Simulation summary

Cd5S2Se2Te (space group R3m)
functional: r²SCAN+D3(BJ)
formation energy: -0.71 eV per atom

Be<sub>2</sub>Si<sub>2</sub>BiSb<sub>3</sub> (space group C2)
functional: PBEsol
remark: doubtful
one-third of the trace of the high-frequency dielectric tensor: 14.99
mean long-wavelength refractive index: 3.871

CdZn<sub>3</sub>Se<sub>3</sub>Te (space group Pmm2)
functional: LDA
formation energy: -0.56 eV per atom

intermetallic Ta<sub>2</sub>AlSn<sub>3</sub> (space group Fmm2)
functional: r²SCAN-L
remark: doubtful: the cell and its end members may not have kept one structure
excess enthalpy over a mechanical mixture of I4/mcm TaSn<sub>2</sub> and I4/mcm TaAl<sub>2</sub>: 55.59 meV/atom

Zn<sub>2</sub>SiGeSe<sub>6</sub> (space group R3), +1.5% uniaxial strain parallel to [0001]
functional: DD-r²SCANH
calculated min. direct gap: 1.211 eV

PbSi<sub>6</sub>C (space group P-42m)
functional: PBEsol
formation energy: 0.39 eV per atom

intermetallic MnAlSn (space group Pnma)
functional: r²SCAN
lowest ω<sub>opt</sub>(Γ) (< 0 if imaginary): 101.2 cm⁻¹

In<sub>2</sub>Ga<sub>3</sub>P<sub>2</sub>As<sub>3</sub> (space group Imm2), (001) biaxial strain, ε = -2%
functional: r²SCAN
lowest ω<sub>opt</sub>(Γ) (< 0 if imaginary): 50.04 cm⁻¹

IrAgRb2Cl6 (space group I4/m, tetragonal)
functional: PBEsol
Hill shear modulus: 7.01 GPa
polycrystalline Young's modulus (Hill): 19.70 GPa
elastic stiffness coefficient c<sub>11</sub>: 54.35 GPa
elastic stiffness coefficient c<sub>12</sub>: 30.39 GPa
elastic stiffness coefficient c<sub>13</sub>: 29.74 GPa

barium strontium yttrium oxide (BaSr<sub>2</sub>Y<sub>4</sub>O<sub>9</sub>) (space group R3)
functional: DD-RSH-CAM
calculated electronic band gap: 6.57 eV

NaK2RbBr4 (space group P2/m)
functional: HSE06
S-wave velocity of the polycrystalline material: 1.641 km s⁻¹
Debye characteristic temperature from elastic data: 164.8 K

Re<sub>4</sub>S<sub>3</sub>Se<sub>5</sub> (space group P3m1)
functional: LDA
formation energy: -0.24 eV per atom

MgCuGaSe3 (space group Cm)
functional: r²SCAN
remark: without LO-TO splitting
highest optical phonon frequency at Γ: 301 cm⁻¹

SrBaBr2 (space group R-3m), on the lattice of SrCaBr2
functional: r²SCAN
electronic density of states near the Fermi level (within about 0.2 eV): 0.640 states/eV per atom
mean Fermi velocity ⟨v<sub>F</sub>⟩: 3.572 10⁵ m/s

Ge<sub>5</sub>C (space group P2<sub>1</sub>), +4.5% uniaxial strain parallel to [010]
functional: AM05
electronic density of states near the Fermi level (within about 0.4 eV): 0.203 states/eV per atom

Rb2Ca2AsSb (space group P4mm)
functional: HSE06
lattice parameter a: 5.269 Å
unit-cell parameter c: 8.283 Å
theoretical density: 3.233 g/cc
mean distance to the closest neighbouring atom: 3.240 Å

Sn<sub>3</sub>GeTe<sub>4</sub> (space group P3m1)
functional: vdW-DF3-opt2
average volume per atom: 33.8 Å³/atom

Ca2Zn2SeTe3 (space group Cm)
functional: PBEsol
formation energy: -0.96 eV per atom

Zr<sub>6</sub>SeS<sub>3</sub> (space group Amm2)
functional: r²SCAN+D3(BJ)
theoretical density: 6.093 g/cc
mean distance to the closest neighbouring atom: 2.645 Å
lattice parameter a: 5.044 Å
b-axis lattice constant: 5.044 Å
unit-cell parameter c: 15.48 Å
avg. distance from Se to its 5 NNs: 2.718 Å

Ta2InC (space group R3m)
functional: r²SCAN
average volume per atom: 15.5 Å³/atom

YAlO<sub>3</sub> perovskite
functional: HSE06+BSE
BSE refractive index at 589 nm: 2.034
measured: refractive index 1.938 (at 589 nm)

FeGeO<sub>3</sub> (space group Pmma)
functional: r²SCAN+rVV10
formation energy: -1.58 eV per atom

BAlIn<sub>2</sub>N<sub>3</sub>P (space group Amm2)
functional: r²SCAN+rVV10
average volume per atom: 13.3 Å³/atom

intermetallic Y<sub>3</sub>ZnIn<sub>2</sub> (space group P4/mmm)
functional: r²SCAN
lattice parameter a: 3.637 Å
unit-cell parameter c: 11.41 Å
theoretical density: 6.182 g/cc
mean distance to the closest neighbouring atom: 3.170 Å
avg. distance from In to its 8 NNs: 3.255 Å

aluminum titanium tin oxide (Al<sub>4</sub>TiSnO<sub>10</sub>) (space group Amm2)
functional: PBEsol+DMFT
calculated electronic band gap: 4.62 eV

AuHg2BSe2S2 (space group Pmn21)
functional: r²SCAN
m<sub>e</sub>*: 0.21 mₑ

intermetallic MgRhNiIn (space group F-43m)
functional: r²SCAN+rVV10
average volume per atom: 14.9 Å³/atom

SnGeSi4 (space group I-4m2), -0.75% biaxial strain in the (001) plane
functional: HLE16
calculated min. direct gap: 1.047 eV

Hf2GaO (space group R3m), on the lattice of Ti2GaO
functional: MACE-MPA-0 (machine-learned potential)
lowest ω<sub>opt</sub>(Γ) (< 0 if imaginary): 125.7 cm⁻¹

A15 V3Au (space group Pm-3n), -2.4% biaxial strain in the (001) plane
functional: MACE-MPA-0 (machine-learned potential)
average volume per atom: 14.3 Å³/atom
measured: unstrained V3Au (Pm-3m): volume 15.57 Å³/atom (diffraction)

hafnium tantalum nitride (Hf<sub>3</sub>TaN<sub>4</sub>) (space group Pmm2), uniaxial [100] strain of +2.25%, laterally clamped
functional: TASK
electronic density of states near the Fermi level (within about 0.2 eV): 0.290 states/eV per atom

titanium gold carbide (Ti<sub>2</sub>AuC) (space group R-3m)
functional: PBEsol
lowest ω<sub>opt</sub>(Γ) (< 0 if imaginary): 90.87 cm⁻¹
phonon contribution to the basal-plane electrical resistivity at 300 K: 34.65 μΩ cm
c-axis ρ<sub>e</sub>-ph at 300 K: 86.44 μΩ cm
EPC constant λ: 0.661
300 K electron mean free path: 2.947 nm